First-principles data

According to HSE06@PBE, CdB2HfO6 in R-3 has a theoretical direct band gap of 6.352 eV.
At the DFT (PBE) level, Al$_{6}$GaAs$_{6}$Sb in R3m (under biaxial strain of -1% in the (0001) plane) shows a strain along the (0001) plane normal of 0.489 %.
According to HSE06 hybrid DFT, ordered AlTe$_{0.25}$Se$_{0.25}$S$_{0.5}$ in P3m1 has a theoretical direct band gap of 2.042 eV.
According to PBE+D3(BJ), VHfSSe3 in P3m1 (+2% uniaxial strain along [11-20]) has a unit-cell parameter a of 3.529 Å, a unit-cell parameter c of 11.66 Å, a D$_{calc}$ of 6.501 g cm⁻³, a mean nearest-neighbour (NN) spacing of 2.530 Å, a minimum first-shell distance around Hf of 2.509 Å and a first-shell Hf bond distance (max.) of 2.654 Å.
At the DFT-LDA level, ordered GeS$_{0.25}$Se$_{0.75}$ in Pm (remark: doubtful: it includes the strain energy of another functional's geometry) shows a formation energy of -0.24 eV/atom.
At the r2SCAN meta-GGA level, GaYO$_{3}$ in P6$_{3}$cm (in the ScGaO$_{3}$ lattice) shows a mean nearest-neighbour (NN) spacing of 1.928 Å and an avg. NN distance at the Y site (7 neighbors) of 2.225 Å.
At the DFT (PBE) level, hexagonal LaCl3 in P63/m (-2.4% biaxial strain in the (0001) plane) shows a mean atomic volume of 26.6 Å^3/atom.
At the PET-MAD-S 1.6 (machine-learned potential) level, BiTaK$_{2}$O$_{6}$ in P4/mmm shows a stiffness matrix element C44 of 83.96 GPa, a Voigt-Reuss-Hill Poisson ratio ν$_{VRH}$ of 0.199, a polycrystalline longitudinal sound velocity of 6.481 km/s, a transverse acoustic velocity v$_{T}$ in polycrystalline form of 3.974 km/s and a Debye temperature derived from elastic moduli of 546.5 K.
At the GFN1-xTB (tight binding) level, zinc-blende Si$_{0.5}$Ge$_{0.5}$ (under biaxial strain of -1% in the (001) plane) shows a mean atomic volume of 22.9 Å^3/atom.
According to DFT (PBEsol), NbAs in I41md has a mean atomic volume of 17.2 Å^3/atom. Experimentally, NbAs (I41md) has a volume of 17.39 Å³/atom (diffraction).
According to PET-OMAD-S (machine-learned potential), a sheet of SnZrHfSe$_{6}$ has a mean in-plane stiffness (2D Young's modulus) of 50.34 N/m.
According to DFT (PBEsol), SnSiGe2 in I-42d (-2% biaxial strain in the (001) plane) (remark: without LO-TO splitting) has a highest-frequency Γ mode without LO–TO splitting of 404 1/cm.
According to DFT (PBEsol), ordered Hf$_{0.25}$Zr$_{0.75}$N in R$\bar{3}$m (-2.25% uniaxial deformation along [0001]) has a unit-cell parameter a of 3.228 Å, a unit-cell parameter c of 30.81 Å, a D$_{calc}$ of 9.105 g cm⁻³, a mean nearest-neighbour (NN) spacing of 2.253 Å, a minimum first-shell distance around Hf of 2.234 Å and a first-shell Hf bond distance (max.) of 2.234 Å.
At the LAK level, perovskite gadolinium scandate (under biaxial strain of +2% in the (001) plane) shows a theoretical band gap of 4.75 eV.
At the DFT (PBEsol) level, AlBN2 in P3m1 (+1% biaxial strain in the (0001) plane) shows a minimum optical phonon frequency ω$_{min}$ at the Γ point (imaginary modes negative) of 302.0 1/cm and an orientationally averaged electronic relative permittivity ε$_{r}$,∞ of 4.941.
According to DFT (PBE), zinc-blende GaSb in F-43m (remark: without LO-TO splitting) has a highest-frequency Γ mode without LO–TO splitting of 218 1/cm. When it is measured, the highest zone-centre phonon is 226 cm⁻¹ (by Raman scattering, on a bulk sample).
At the DFT (PBEsol) level, Pt$_{5}$La in P6/mmm shows a mean atomic volume of 18.2 Å^3/atom. In the lab, it shows a volume of 18.42 Å³/atom (diffraction).
At the DFT (PBEsol) level, Zn$_{5}$MgSe$_{6}$ in Pmm2 (remark: without LO-TO splitting) shows a highest-frequency Γ mode without LO–TO splitting of 302 1/cm.
According to PBE+U, Ni$_{2}$SbAsO$_{6}$ in Cmcm has a net magnetization of 0.00 μB per atom.
According to DFT (PBEsol), Ga$_{5}$InP$_{3}$As$_{3}$ in Pm has a formation energy of -0.32 eV/atom.
At the vdW-DF-cx level, stannite copper manganese tin sulfide in I$\bar{4}$2m shows a net magnetization of 0.60 μB per atom. In experiments on it, the saturation moment per atom is 0.5875 μB (in a saturating field, 1.4 K, vibrating-sample magnetometry).
At the DFT (PBE) level, HfZrO4 in P-4m2 (+3% uniaxial strain along [110], other dimensions held) shows a mean nearest-neighbour (NN) spacing of 2.084 Å, a minimum first-shell distance around Zr of 2.089 Å and a first-shell Zr bond distance (max.) of 2.089 Å.
At the GFN1-xTB (tight binding) level, ordered Ge$_{0.75}$Si$_{0.25}$ in P$\bar{6}$m2 (+2% uniaxial deformation along [0001]) shows a theoretical band gap of 0.00 eV.
According to DFT (PBE), Cd4HgSe5 in P3m1 (remark: doubtful: it includes the strain energy of another functional's geometry) has a formation energy of -0.54 eV/atom.
At the DFT-LDA level, Al$_{3}$Cu$_{3}$Co in R3m (under biaxial strain of +1.2% in the (0001) plane) shows a net magnetization of 0.06 μB per atom.
According to DFT-LDA, BN (boron nitride) in P$\bar{6}$m2 (under biaxial strain of +1% in the (0001) plane) (remark: doubtful) has a directionally averaged hole effective mass (harmonic mean) of 0.887 m₀.
According to DFT (PBEsol), HgCr$_{2}$S$_{4}$ (mercury chromium sulfide) in Fd$\bar{3}$m has a mean atomic volume of 18.8 Å^3/atom.
At the DFT (PBEsol) level, ordered SrHf$_{0.5}$Ti$_{0.5}$O$_{3}$ in P4/mmm (+1% uniaxial deformation along [100]) shows an electron effective mass of 0.63 m₀.
At the PET-OMat-S (machine-learned potential) level, Ni$_{2}$CoCu in R$\bar{3}$m shows a mean atomic volume of 11.0 Å^3/atom.
According to DFT (PBE), alpha-Ti in P63/mmc has a N(E) within ~0.2 eV of E$_{F}$ of 1.086 states/eV per atom.
According to DFT (PBEsol), AuPt in Pm$\bar{3}$m has a N(E) within ~0.2 eV of E$_{F}$ of 0.714 states/eV per atom, an average electron speed at the Fermi level of 4.821 10⁵ m/s, a Voigt–Reuss–Hill shear modulus of 34.59 GPa, an E$_{Hill}$ of 98.66 GPa, an E − E(CuPt-type) of 95.89 meV per atom and a Voigt-Reuss-Hill Poisson ratio ν$_{VRH}$ of 0.426.
According to DFT (PBE), SnTiHf$_{2}$O$_{8}$ in P$\bar{4}$2m has a mean atomic volume of 11.0 Å^3/atom.